Simulation summary

## NaVO<sub>3</sub> (Cmcm)
r2SCAN+U results
formation energy: -2.4 eV atom⁻¹
experimental value: NaVO3 (monoclinic, C2/c): formation enthalpy -1145 kJ/mol (298 K)

## RbCrF<sub>4</sub> (P4/mbm)
r2SCAN+U results
calculated smallest direct band-gap energy E<sub>g</sub>,dir: 3.24 eV

## Cu<sub>3</sub>ScS<sub>3</sub> (P-31c)
hybrid DFT (HSE06) results
calculated energy gap: 1.9 eV
experimental value: Cu3ScS3 (trigonal, P-3): band gap 1.86 eV (thermal gap from conductivity)

## K2CuFeF6 (I4/mmm)
DFT (r2SCAN) results
largest site-resolved magnetic moment: 3.68 Bohr magnetons
saturation magnetisation μ_0M_s: 0.00 T
absolute spin polarisation at the Fermi level: 0.0 %
energy of the lowest non-ferromagnetic order relative to the ferromagnetic state: -69 meV per magnetic atom

## ReTiCa<sub>2</sub>O<sub>6</sub> (P2<sub>1</sub>/c, no. 14), element: Re
PBEsol+U+V results
average U value from linear response theory: 4.27 eV
mean linear-response V (metal–ligand): 1.22 eV
d character of the VBM (PBEsol+U+V): 46 %

## Fe<sub>2</sub>ClF<sub>5</sub> (I4<sub>1</sub>md)
a study of an altermagnet's splitting in HSE06 (with r2SCAN+U's k-mesh correction) results
HSE06 mean altermagnetic band splitting: 0.031 eV

## BaGaGeH (P3m1)
DFT (r2SCAN) results
crystallographic density D<sub>x</sub>: 5.47 g/cm^3
decomposition energy ΔE<sub>d</sub> (compound minus competing phases): -32 meV/atom
crystal binding energy relative to isolated atoms: 3.39 eV atom⁻¹

## MnV<sub>4</sub>O<sub>5</sub> (C2/m), transition: Néel
r2SCAN linear response, Monte Carlo results
antiferromagnetic ordering temperature T_N from linear-response exchange parameters: 603 K

## LiCo(SO<sub>4</sub>)<sub>2</sub> (C2/m)
r2SCAN+U results
total magnetic moment per atom: 0.0 μB per atom

## Sr<sub>2</sub>Sc<sub>2</sub>B<sub>2</sub>O<sub>5</sub>(BO<sub>3</sub>)<sub>2</sub> (P-1)
DFT (r2SCAN) results
formation energy: -3.2 eV atom⁻¹

## SrCoH<sub>3</sub> (Pm-3m)
DFT (r2SCAN) results
total magnetic moment per atom: 0.0 μB per atom

## Mn<sub>2</sub>Cr<sub>4</sub>Te<sub>7</sub>S (R3m)
DFT (r2SCAN) results
mean atomic volume: 26 Å³/atom

## CuAl2-type Ta2Ni (I4/mcm)
DFT (PBE) results
formation energy: -0.2 eV atom⁻¹

## half-Heusler ZrPtSn
PBE0 results
calculated energy gap: 2.0 eV

## Li<sub>2</sub>MgBr<sub>4</sub> (I-42m)
r2SCAN+rVV10 results
mean atomic volume: 28 Å³/atom

## GaNbO4 (Pnc2)
hybrid DFT (HSE06) results
calculated smallest direct band-gap energy E<sub>g</sub>,dir: 4.81 eV

## KPtPb (P213)
DFT (r2SCAN) results
total magnetic moment per atom: 0.0 μB per atom

## LaP<sub>3</sub>O<sub>9</sub> (C222<sub>1</sub>)
an optimally tuned hybrid with spin-orbit coupling results
calculated energy gap: 9.7 eV

## Sr2MnPdO5 (P4/mmm)
DFT (r2SCAN) results
mean atomic volume: 13 Å³/atom

## InAlF6 (R-3)
DFT (PBE) results
formation energy: -3.0 eV atom⁻¹

## ThV<sub>2</sub>O<sub>6</sub> (C2/m)
DFT (r2SCAN) results
calculated energy gap: 0.8 eV

## LaNi<sub>3</sub> (R-3m)
DFT (PBE) results
total magnetic moment per atom: 0.0 μB per atom

## Ti<sub>2</sub>O<sub>3</sub> (C2/m)
DFT (r2SCAN) results
remark: the magnetic order is undecided
total magnetic moment per atom: 0.1 μB per atom

## KCuS (P4/nmm)
DFT (r2SCAN) results
crystallographic density D<sub>x</sub>: 3.67 g/cm^3
decomposition energy ΔE<sub>d</sub> (compound minus competing phases): 125 meV/atom
crystal binding energy relative to isolated atoms: 3.31 eV atom⁻¹

## Ca<sub>2</sub>CoO<sub>4</sub> (P2<sub>1</sub>/c)
r2SCAN+U results
crystallographic density D<sub>x</sub>: 4.05 g/cm^3
decomposition energy ΔE<sub>d</sub> (compound minus competing phases): 78 meV/atom

## Hg7O6Cl2 (P-1)
r2SCAN+rVV10 results
formation energy: -0.5 eV atom⁻¹

## CuCoO<sub>3</sub> (P1)
r2SCAN+U results
total magnetic moment per atom: 0.2 μB per atom

## TaO2F (P21/c)
r2SCAN+rVV10 results
formation energy: -3.2 eV atom⁻¹

## HfI<sub>3</sub> (C2/m)
hybrid DFT (HSE06) results
total magnetic moment per atom: 0.0 μB per atom

## Rb<sub>2</sub>KAlF<sub>6</sub> (I4/m)
DFT (PBE) results
calculated energy gap: 6.4 eV

## BaMg(CO<sub>3</sub>)<sub>2</sub> (R-3m)
DFT (r2SCAN) results
incompressibility: 81 GPa
experimental value: BaMg(CO3)2 (R-3c): bulk modulus 66.2 GPa (single crystal, single-crystal X-ray diffraction in a diamond-anvil cell)

## Ba<sub>3</sub>Ag<sub>2</sub>AuBi<sub>3</sub> (P-62m), NSP calculation
DFT (r2SCAN) results
crystallographic density D<sub>x</sub>: 8.03 g/cm^3
crystal binding energy relative to isolated atoms: 3.30 eV atom⁻¹
density of states at the Fermi level: 0.02 per eV per atom